DFT results

r2SCAN+rVV10 gives Bi$_{16}$Al$_{31}$CoP$_{16}$ (space group No. 5) a volume of 25 Å³ per atom.

r2SCAN gives Os$_3$Co (space group No. 194) a volume of 13 Å³ per atom.

r2SCAN gives Ca2Al2Ge3 (space group C2/m) a volume of 24 Å³ per atom.

r2SCAN predicts that Cu$_3$SbSe$_4$ (space group No. 31) has a volume of 23 Å³ per atom. When Cu3SbSe4 (I-42m) is measured, the volume is 22.59 Å³/atom (diffraction).

r2SCAN predicts that Cu2P7 (space group C2/m) has a volume of 18 Å³ per atom.

r2SCAN predicts that NbCrI$_6$ (space group No. 146) has a volume of 38 Å³ per atom.

r2SCAN+rVV10 gives AgTh$_2$ (space group No. 140) a volume of 28 Å³ per atom. Experiment gives AgTh2 (I4/mcm) a volume of 28.06 Å³/atom (diffraction).

r2SCAN gives Ni$_3$O$_5$B (space group No. 55) a volume of 9 Å³ per atom.